Calculated properties

crystal	symmetry	system	method	remark	result	experiment
NiSe	No. 131	+3% uniaxial strain along [001], other dimensions held	DFT-LDA	doubtful: the average over energy may be far from the value at the Fermi level itself, and can even change the other way	electronic density of states near the Fermi level (within about 0.2 eV) 0.779 states/eV per atom	-
ZnZr2	I4/mmm	-	r²SCAN	-	electronic density of states near the Fermi level (within about 0.2 eV) 0.937 states/eV per atom; mean Fermi speed 3.347 10⁵ m/s	-
AgIn	No. 12	+3% biaxial strain in the (001) plane, other dimensions held	GGA-PBEsol	-	electronic density of states near the Fermi level (within about 0.2 eV) 0.341 states/eV per atom; mean Fermi speed 11.60 10⁵ m/s; total energy per atom referenced to zero strain 15.36 meV per atom; average in-plane stress (σ$_{xx}$ + σ$_{yy}$)/2 (tensile > 0) 3.678 GPa	-
Mo	No. 191	-	LDA (VWN)	-	electronic density of states near the Fermi level (within about 0.2 eV) 1.300 states/eV per atom; mean Fermi speed 4.235 10⁵ m/s	-
HfVN$_{2}$	No. 187	-	rVV10	-	electronic density of states near the Fermi level (within about 0.2 eV) 0.466 states/eV per atom	-
cubic LuH$_{2}$	-	-2% biaxial strain in the (001) plane	r²SCAN	-	electronic density of states near the Fermi level (within about 0.2 eV) 0.180 states/eV per atom; mean Fermi speed 7.708 10⁵ m/s; total energy per atom referenced to zero strain 5.121 meV per atom; average in-plane stress (σ$_{xx}$ + σ$_{yy}$)/2 (tensile > 0) -3.389 GPa	-
AuTlSe$_{2}$	No. 119	on the lattice of AgTlSe2	r²SCAN	-	electronic density of states near the Fermi level (within about 0.2 eV) 0.641 states/eV per atom; mean Fermi speed 4.511 10⁵ m/s	-
HfZr$_{2}$TiSi$_{4}$	No. 25	at 12 GPa	GGA-PBE	-	electronic density of states near the Fermi level (within about 0.2 eV) 0.452 states/eV per atom	-
Ni3Ag3In2	Pm	-	revPBE	-	electronic density of states near the Fermi level (within about 0.2 eV) 0.519 states/eV per atom	-
Cu$_{2}$HfVO$_{4}$	No. 123	at 16 GPa	GGA-PBEsol	-	electronic density of states near the Fermi level (within about 0.2 eV) 0.325 states/eV per atom; spin polarization ratio near the Fermi energy 36.58 %; largest local magnetic moment (spin contribution) 2.006 μB	-
Sc$_{6}$GaC$_{2}$Bi	No. 123	-	GGA-PBEsol	-	electronic density of states near the Fermi level (within about 0.2 eV) 0.496 states/eV per atom	-
KGaHg₂	F4̄3m, no. 216	-	SCAN	-	electronic density of states near the Fermi level (within about 0.2 eV) 0.437 states/eV per atom; mean Fermi speed 8.490 10⁵ m/s	-
Nb$_{3}$VWC$_{5}$	No. 160	-	GGA-PBEsol	-	electronic density of states near the Fermi level (within about 0.2 eV) 0.457 states/eV per atom	-
PdNi2	P-3m1	-	GGA-PBE	-	electronic density of states near the Fermi level (within about 0.2 eV) 1.763 states/eV per atom; mean Fermi speed 2.429 10⁵ m/s; spin polarization ratio near the Fermi energy -78.26 %; largest local magnetic moment (spin contribution) 0.765 μB	-
A15 V$_{3}$Ge	No. 223	-	DFT-LDA	-	electronic density of states near the Fermi level (within about 0.2 eV) 1.521 states/eV per atom	-
TiTaAl$_{6}$	No. 65	-	r²SCAN	-	electronic density of states near the Fermi level (within about 0.2 eV) 0.271 states/eV per atom	-
CoCu	No. 166	-	DFT-LDA	-	electronic density of states near the Fermi level (within about 0.2 eV) 1.080 states/eV per atom; mean Fermi speed 3.182 10⁵ m/s; spin polarization ratio near the Fermi energy -62.77 %; largest local magnetic moment (spin contribution) 1.456 μB	-
fcc Cu	-	-	RPBE	-	electronic density of states near the Fermi level (within about 0.2 eV) 0.310 states/eV per atom; mean Fermi speed 10.81 10⁵ m/s; isotropic shear modulus μ (Hill approximation) 46.44 GPa; aggregate Young's modulus Y (VRH) 123.8 GPa; c$_{11}$ 155.4 GPa; c$_{12}$ 107.1 GPa	shear modulus = 44 GPa (fcc), Young's modulus = 130 GPa (soft), C11 = 166.1 GPa (fcc, single crystal, 298 K, adiabatic), C12 = 121.4 GPa (single crystal, 300 K)
Ta$_{3}$WC$_{4}$	No. 12	-1.5% biaxial strain in the (001) plane	GGA-PBEsol	-	electronic density of states near the Fermi level (within about 0.2 eV) 0.301 states/eV per atom	-
CuTe	-	isolated sheet, +1.5% biaxial strain in its plane	GGA-PBE	-	electronic density of states near the Fermi level (within about 0.2 eV) 0.377 states/eV per atom; avg. in-plane σ$_{2D}$ (tension > 0) 0.843 N/m	-
NbNi$_{3}$	No. 59	-	SCAN	-	electronic density of states near the Fermi level (within about 0.2 eV) 0.609 states/eV per atom	-
Pd$_{4}$GeSn	No. 187	at 7.5 GPa	DFT-LDA	-	electronic density of states near the Fermi level (within about 0.2 eV) 0.461 states/eV per atom	-
NbMoN$_{2}$	No. 25	-3.6% biaxial strain in the (001) plane	GGA-PBEsol	-	electronic density of states near the Fermi level (within about 0.2 eV) 0.359 states/eV per atom; total energy per atom referenced to zero strain 72.17 meV per atom; average in-plane stress (σ$_{xx}$ + σ$_{yy}$)/2 (tensile > 0) -32.51 GPa	-
Ta$_{4}$VC$_{5}$	No. 12	-	GGA-PBE	-	electronic density of states near the Fermi level (within about 0.2 eV) 0.363 states/eV per atom	-
VP$_{2}$	No. 12	-	rVV10	doubtful	electronic density of states near the Fermi level (within about 0.2 eV) 0.155 states/eV per atom	-
CrFe2Ni	P4mm	-	DFT-LDA	-	electronic density of states near the Fermi level (within about 0.2 eV) 1.683 states/eV per atom; mean Fermi speed 2.112 10⁵ m/s; spin polarization ratio near the Fermi energy -1.52 %; largest local magnetic moment (spin contribution) 2.147 μB	-
Ge$_{8}$SiC	No. 44	-	DFT-LDA	-	electronic density of states near the Fermi level (within about 0.2 eV) 0.102 states/eV per atom	-
rock-salt LaSb	Fm-3m	-	r²SCAN+D4	doubtful	electronic density of states near the Fermi level (within about 0.2 eV) 0.078 states/eV per atom	-
VTeF$_{2}$	No. 123	-	LDA+U	not the ground state	electronic density of states near the Fermi level (within about 0.2 eV) 0.344 states/eV per atom; mean Fermi speed 5.009 10⁵ m/s; spin polarization ratio near the Fermi energy -1.91 %; largest local magnetic moment (spin contribution) 1.860 μB	-
Mn$_{2}$Co$_{4}$HgGe	No. 166	-	DFT-LDA	-	electronic density of states near the Fermi level (within about 0.2 eV) 0.665 states/eV per atom; spin polarization ratio near the Fermi energy 67.10 %; largest local magnetic moment (spin contribution) 2.597 μB	-
Ta$_{2}$WGe$_{6}$	No. 21	-1.5% uniaxial strain along [100]	GGA-PBE	-	electronic density of states near the Fermi level (within about 0.2 eV) 0.307 states/eV per atom; total energy per atom referenced to zero strain 3.065 meV per atom; σ (uniaxial, tension positive) -3.917 GPa	-
TiGeSi	No. 43	at 1.5 GPa	GGA-PBE	-	electronic density of states near the Fermi level (within about 0.2 eV) 0.370 states/eV per atom	-